First-principles data

- monoclinic Ti3LiO6 (space group Cm): DFT-PBEsol D(E) averaged from about 0.2 eV below to about 0.2 eV above E_F 0.527 states/eV per atom, spin polarization near the Fermi level 55.69 %, largest local spin magnetic moment μ_spin 0.377 μB
- monoclinic Mo2TaS3Se3 (space group Cm): rev-vdW-DF2 D(E) averaged from about 0.2 eV below to about 0.2 eV above E_F 0.248 states/eV per atom
- Ti3V2Co3 (space group Immm): DFT-PBEsol D(E) averaged from about 0.2 eV below to about 0.2 eV above E_F 0.974 states/eV per atom, spin polarization near the Fermi level 11.63 %, largest local spin magnetic moment μ_spin 0.707 μB
- tetragonal SnAg2Ca3 (space group P4/mmm), with the lattice vectors of Ca3Ag2Ga: hybrid DFT (HSE06) D(E) averaged from about 0.2 eV below to about 0.2 eV above E_F 0.403 states/eV per atom
- orthorhombic Zr2Si2CGe3 (space group Cmm2): SOGGA D(E) averaged from about 0.2 eV below to about 0.2 eV above E_F 0.433 states/eV per atom
- NaCl-type mercury(II) oxide, I4/mmm before relaxation: DFT-PBEsol D(E) averaged from about 0.2 eV below to about 0.2 eV above E_F 0.380 states/eV per atom, Fermi velocity averaged over the Fermi surface 3.212 10⁵ m/s, energy relative to the rock-salt phase 0.00 meV/atom
- Sb2GaP2As (space group I4mm): DFT (LDA) D(E) averaged from about 0.2 eV below to about 0.2 eV above E_F 0.289 states/eV per atom
- L12 TiCo3 (space group Pm-3m): LDA+SOC D(E) averaged from about 0.2 eV below to about 0.2 eV above E_F 1.449 states/eV per atom, largest local spin magnetic moment μ_spin 0.137 μB, largest magnitude of the atomic orbital moment μ_L 0.010 μB
- body-centered cubic aluminum: hybrid DFT (HSE06) D(E) averaged from about 0.2 eV below to about 0.2 eV above E_F 0.355 states/eV per atom, Fermi velocity averaged over the Fermi surface 18.62 10⁵ m/s
- tetragonal Al4CuRu2 (space group I4/mmm): DFT (r2SCAN) D(E) averaged from about 0.2 eV below to about 0.2 eV above E_F 0.407 states/eV per atom
- cubic Li5La (space group F-43m): r²SCAN+SOC (remark: doubtful: the average over energy may be far from the value at the Fermi level itself, and can even change the other way) D(E) averaged from about 0.2 eV below to about 0.2 eV above E_F 0.575 states/eV per atom
- tetragonal MoFeCa2O6 (space group P4/mmm), with the lattice vectors of Sr2FeMoO6: DFT-PBEsol D(E) averaged from about 0.2 eV below to about 0.2 eV above E_F 0.285 states/eV per atom, spin polarization near the Fermi level -36.64 %, largest local spin magnetic moment μ_spin 3.384 μB [experiment: unstrained MoFeCa2O6 (P21/c): ordered moment = 4 μB (for Fe, neutron diffraction)]